K2MnPO3F4 (P21/c): theory against experiment

Volume
- calculated, r2SCAN+U: 15.54 Å³/atom
- measured: 14.96 Å³/atom (293 K, diffraction)